Computed values

Calculations on Na3As-type sodium antimonide (-0.8% biaxial strain in the (0001) plane) with HSE06@PBE yield a calculated band gap of 1.06 eV. As measured, Na3Sb (hexagonal, P63/mmc) has a band gap of 1.1 eV (n-type photocathode).
With PET-MAD-S 1.6 (machine-learned potential), we obtain for tantala (Ta2O5) [Cmmm] (+2.25% biaxial strain in the (001) plane, other dimensions held) an energy relative to the unstrained cell of 22.32 meV/atom and a mean in-plane stress, positive in tension of 10.99 GPa.
With GGA-PBEsol, we obtain for NbScLiS4 [P2/m] an energy of formation of -1.43 eV/atom.
Calculations on ZnHg3Te4 [P-4m2] (-1.2% biaxial strain in the (001) plane) with Stillinger-Weber (force field) (remark: without LO-TO splitting) yield a top optical phonon of 259 cm-1.
With GGA-PBEsol, we obtain for Ni3CoGeSi3 [Pm] (+1% biaxial strain in the (001) plane) (remark: doubtful: the average over energy may be far from the value at the Fermi level itself, and can even change the other way) a density of states within about 0.2 eV of the Fermi level of 0.285 states/eV per atom.
With DFT-LDA, we obtain for a two-dimensional crystal of cobalt dioxide (CoO2) (remark: doubtful: the smearing may have much effect on the result) a spin polarisation near the Fermi level of -61.29 % and a largest spin moment on one atom of 0.700 μB.
Calculations on InGa2YN4 [I-4m2] with GGA-PBEsol yield a density of 7.113 g/cm³, a mean distance to the nearest neighbour of 2.063 Å, a lattice constant a of 4.663 Å, a lattice constant c of 8.572 Å and a mean distance from the Ga site to its 6 nearest neighbours of 2.219 Å.
Calculations on hexagonal La2O3 [P-3m1] with B3LYP yield a calculated band gap of 5.76 eV. When it is measured, the band gap is 5.5 eV (optical edge).
Calculations on B2 TiCo with GGA-PBE (remark: doubtful; without LO-TO splitting) yield a top optical phonon of 230 cm-1.
Calculations on SnSiS4 [P2/m] with PET-OMAD-S+D3(BJ) (machine-learned potential) yield a bulk modulus of 48 GPa.
Calculations on Sn3Si3C4Ge2 [Cm] with PET-OMAD-S (machine-learned potential) (remark: without LO-TO splitting) yield a top optical phonon of 758 cm-1.
Calculations on Mn3Ta3Sb2 [Pmm2] (+2.4% biaxial strain in the (010) plane) with GGA-PBE yield a net moment of 0.73 μB/atom.
With r²SCAN, we obtain for FeIrSr3O6 [R-3c] a calculated gap between filled and empty bands at the mesh's k-points, which can be wider than the band gap (0 if under 0.1 eV) of 0.99 eV.
With GGA-PBEsol, we obtain for WCo3PtNi3 [P-4m2] (-2% uniaxial strain along [110]) a net moment of 0.39 μB/atom.
With GGA-PBE, we obtain for titanium orthosilicate (TiSiO4) [F-43m] a volume of 20.9 Å³/atom.
Calculations on Rb2Ge2Cl3I3 [Pmmm] with PET-OMat-S (machine-learned potential) yield a lowest optical phonon at the zone centre (negative if imaginary) of -167.7 cm⁻¹.
Calculations on W2TaGe3Si3 [Cm] with PET-OMAD-S (machine-learned potential) yield a volume of 14.5 Å³/atom.
With GGA-PBE, we obtain for Ti2VTa2C5 [R-3m] (+1.5% biaxial strain in the (0001) plane) a volume of 10.6 Å³/atom.
With GGA-PBE, we obtain for Re4S5Se3 [Cm] (remark: doubtful: it includes the strain energy of another functional's geometry) an energy of formation of -0.36 eV/atom.
Calculations on α-tin monoxide [P4/nmm] (+3.6% biaxial strain in the (001) plane) with PBE+D3(BJ) yield a strain normal to the (001) plane of -2.672 %.
Calculations on CoZnO2 [P3m1] (no spin) with GGA-PBE yield a density of states within about 0.4 eV of the Fermi level of 0.823 states/eV per atom.
Calculations on Mn2CaGe2 [I4/mmm] with GGA-PBE yield an energy of formation of -0.35 eV/atom.
Calculations on LiPt [P213] with r²SCAN yield a volume of 13.2 Å³/atom. In the lab, LiPt (P-6m2) shows a volume of 13.62 Å³/atom (diffraction).
With HSE, we obtain for FePI [Pmn21] (+2% uniaxial strain along [010], other dimensions held) a calculated smallest direct gap of 1.345 eV.
With GGA-PBEsol, we obtain for InBGe [P6_3/mmc] (remark: doubtful: the k-mesh, or the interpolation on it, may be too coarse) a density of states within about 0.2 eV of the Fermi level of 0.292 states/eV per atom.
With AM05, we obtain for wurtzite ZnS [P63mc] a calculated band gap of 2.27 eV. Experimentally, ZnS (P63mc) has a band gap of 3.91 eV (2H, 2 K, gap at Gamma).
Calculations on ReSTe [R3m] with rev-vdW-DF2 yield a density of states within about 0.2 eV of the Fermi level of 0.789 states/eV per atom and a mean Fermi velocity of 3.021 10⁵ m/s.
With r²SCAN, we obtain for hcp Al [P63/mmc] (remark: without LO-TO splitting) a top optical phonon of 341 cm-1.
With rev-vdW-DF2, we obtain for RePdS2Se2 [P3m1] a net moment of 0.15 μB/atom.
Calculations on In4B3P7 [R3m] with PET-MAD-S 1.6 (machine-learned potential) yield a lowest optical phonon at the zone centre (negative if imaginary) of 31.99 cm⁻¹.
Calculations on zinc indium selenide (ZnIn2Se4) [Ama2] with PBE+D3 (remark: doubtful: it includes the strain energy of another functional's geometry) yield an energy of formation of -0.61 eV/atom.
With GGA-PBE, we obtain for AgCo [P-6m2] a volume of 14.7 Å³/atom.